In experiments on unstrained BaTe (Fm-3m), the volume is 42.62 Å³/atom (diffraction). Within DFT-PBEsol, NaCl-type barium monotelluride (-4.5% axial strain in the [111] direction) is found to have a volume of 41.7 Å³ per atom.

Experimentally, SiC (24-layer polytype, R3m) has a volume of 10.37 Å³/atom (diffraction). Within DFT-PBEsol, rock-salt carborundum in #225 is found to have a volume of 8.3 Å³ per atom.

In experiments on TiC (Fm-3m), the volume is 10.13 Å³/atom (diffraction). Within rSCAN, cubic titanium monocarbide is found to have a volume of 10.1 Å³ per atom.

Within DFT (LDA), trigonal In₃Al₃PAs₅ in #156 (ε_biax = -3% in the (0001) plane) is found to have a volume of 23.4 Å³ per atom.

Experiment gives unstrained BaGe (Cmcm) a volume of 32.45 Å³/atom (diffraction). orthorhombic barium monogermanide in #63 (-2% axial strain in the [100] direction) was studied in DFT-PBE, where its volume equals 33.6 Å³ per atom.

RuNi2Pb in Fm-3m was studied in MS2, where its volume equals 13.8 Å³ per atom.

monoclinic CdZn₃O₄ in #8 (ε_biax = +1% in the (100) plane) was studied in DFT-PBEsol, where its volume equals 13.0 Å³ per atom.

Experiment gives unstrained ZnS (P63mc) a volume of 19.81 Å³/atom (diffraction). Within DFT-PBEsol, wurtzite zinc(II) sulfide (+1% axial strain in the [0001] direction) is found to have a volume of 19.3 Å³ per atom.

Within SevenNet-0 (machine-learned potential), tetragonal In₅P₄As in #119 is found to have a volume of 27.0 Å³ per atom.

monoclinic Ni₇AuIn₄ in #10 was studied in DFT-PBEsol, where its volume equals 13.9 Å³ per atom.

Ba3ZrTi2O9 in P4mm (at 20 GPa) was studied in rigid-ion Morse (force field), where its volume equals 12.3 Å³ per atom.

Within r2SCAN+D3(BJ), tetragonal Al₃AsSb₂ in #119 is found to have a volume of 26.8 Å³ per atom.

rhombohedral PbCdTe₂ in #166 (+2.4% axial strain in the [0001] direction) was studied in PET-MAD-S 1.6 (machine-learned potential), where its volume equals 31.7 Å³ per atom.

Within SevenNet-l3i5 (machine-learned potential), cubic Ba₂SbTaO₆ in #225 (10 GPa) is found to have a volume of 14.9 Å³ per atom.

hexagonal TaW₂N₃ in #187 (ε_biax = +2% in the (0001) plane) was studied in PET-OMAD-S (machine-learned potential), where its volume equals 10.5 Å³ per atom.

tetragonal BaSrAsCl in #123 was studied in BLYP, where its volume equals 35.3 Å³ per atom.